{"formula": "CHfSZr", "sg": "R3m", "case": "neutral missing C atom (v_C), 28-atom cell, from the pure elements", "xc": "DFT-HSE06", "remark": "doubtful: it includes the strain energy of another functional's geometry", "defect formation energy [eV]": 3.77}
{"formula": "CFO3Tl3", "sg": "P6_3/m", "xc": "r2SCANh", "computed largest spacing between adjacent energy levels near the Fermi level [eV]": 3.602, "computed HOMO-LUMO gap [eV]": 3.602}
{"formula": "Al3Pd2RhZr3", "sg": "P-62m", "case": "(10-10)-oriented surface, 12.4 Å film", "xc": "DFT-PBEsol", "computed energy gap [eV]": 0.00}
{"formula": "V2GaC", "sg": "P63/mmc", "case": "Y substituting for V, 25% Y", "xc": "WC", "remark": "doubtful: the average over energy may be far from the value at the Fermi level itself, and can even change the other way", "density of states N(E) averaged over approximately EF ± 0.4 eV [states/eV per atom]": 0.585}
{"formula": "FeGe8La4Rh2Ru", "sg": "Cm", "xc": "DFT-PBEsol", "density of states N(E) averaged over approximately EF ± 0.4 eV [states/eV per atom]": 0.486, "mixing energy relative to La2FeRhGe4 and La2RuRhGe4 in the Amm2 structure [meV/atom]": -1.772}
{"formula": "A15 Mo3Sn", "case": "Al-on-Sn substitution (Al_Sn), 1 in 8", "xc": "MACE-MPA-0 (machine-learned potential)", "ΔE_sub [eV]": -1.13}
{"formula": "Nb2CN", "sg": "P-6m2", "case": "neutral N-on-C antisite, 32-atom cell", "xc": "PBEsol+D3(BJ)-ATM", "density of states N(E) averaged over approximately EF ± 0.4 eV [states/eV per atom]": 0.367}
{"formula": "O4PtRu", "sg": "P2_1/c", "case": "(010)-oriented surface, 6.7 Å film", "xc": "r2SCAN+SOC", "work function [eV]": 6.25}
{"formula": "AlCTa2 MAX phase", "case": "neutral interstitial B atom (B_i), 32-atom cell, from the pure elements", "xc": "DFT-PBEsol", "defect formation energy [eV]": 1.92}
{"formula": "Ge6Mn6Zr", "sg": "P6/mmm", "case": "(10-11)-oriented surface, 7.7 Å film", "xc": "DFT-PBEsol", "work function [eV]": 4.59}
{"formula": "M'-O4TaY", "sg": "P2/c", "case": "Sn-on-Ta substitution (Sn_Ta), 1 in 4", "xc": "DD-RSH-CAM", "computed largest spacing between adjacent energy levels near the Fermi level [eV]": 4.856, "computed HOMO-LUMO gap [eV]": 0.921, "net magnetic moment of the simulation cell (spin only) [μ_B]": 1, "maximum spin magnetic moment on a single atom [μ_B]": 0.435, "measured": "undoped O4TaY (P2/c): band gap 5.1 eV (powder, absorption edge and luminescence excitation)"}
{"formula": "F6GaTi", "sg": "R-3", "case": "neutral missing Ga atom (v_Ga), 32-atom cell", "xc": "DFT-PBEsol", "density of states N(E) averaged over approximately EF ± 0.4 eV [states/eV per atom]": 0.348, "degree of spin polarisation around EF [%]": 45.69, "net magnetic moment of the simulation cell (spin only) [μ_B]": 0.999, "maximum spin magnetic moment on a single atom [μ_B]": 0.585}
{"formula": "B4MoNbW2", "sg": "Amm2", "case": "neutral missing W atom (v_W), 24-atom cell, from the pure elements", "xc": "DFT-r2SCAN", "defect formation energy [eV]": 1.94}
{"formula": "CoGaHfIr", "sg": "F-43m", "xc": "DFT-PBEsol", "length of lattice vector a [Å]": 6.140, "mass per unit volume [g/cm³]": 14.33, "mean NN distance [Å]": 2.659, "mean Ir–neighbor distance (8 nearest neighbors) [Å]": 2.659}
{"formula": "Ag2HgOSeSiTe2", "sg": "Cm", "xc": "BEEF-vdW", "harmonic mean of the directional hole effective masses [m_0]": 0.642}
{"formula": "Li4Ba2As3P", "sg": "Amm2", "xc": "PET-OMAD-S (machine-learned potential)", "S-wave velocity of the polycrystalline material [km s⁻¹]": 2.701, "Debye characteristic temperature from elastic data [K]": 322.1}
{"formula": "Hf3S3Se2Te", "sg": "P3m1", "case": "Cl-on-Te substitution (Cl_Te), 1 in 4", "xc": "DFT-r2SCAN", "density of states N(E) averaged over approximately EF ± 0.4 eV [states/eV per atom]": 0.231}
{"formula": "Hf5Mn4Ru", "sg": "P4/mmm", "case": "(110)-oriented surface, 6.7 Å film", "xc": "DFT-PBEsol", "magnetic moment [μB per atom]": 0.66}
{"formula": "Ca3MnNiO6", "sg": "R-3c", "xc": "mBEEF", "remark": "not the ground state", "maximum spin magnetic moment on a single atom [μ_B]": 2.740, "measured": "ordered moment 2.2 μB (for Mn, neutron powder diffraction)"}
{"formula": "A-La2O3", "xc": "MACE-MPA-0 (machine-learned potential)", "B0 [GPa]": 106, "measured": "bulk modulus 113 GPa (powder, high-pressure equation of state)"}
{"formula": "CrMoN4Ta2", "sg": "P-6m2", "xc": "r2SCAN+rVV10", "ΔEf [eV atom⁻¹]": -0.79}
{"formula": "Ni2SbSn", "case": "slab model of the (010) surface, about 10 Å thick (on the ordered crystal's own axes), with Au for the outermost Sn", "xc": "N12", "work function [eV]": 4.44}
{"formula": "Li10CuAgO8", "sg": "C2/m", "xc": "WC", "average volume per atom [Å³ per atom]": 10.1}
{"formula": "Bi2CdSn", "sg": "I-42d", "xc": "r2SCAN+SOC", "remark": "doubtful: it includes the strain energy of another functional's geometry", "ΔEf [eV atom⁻¹]": 0.05}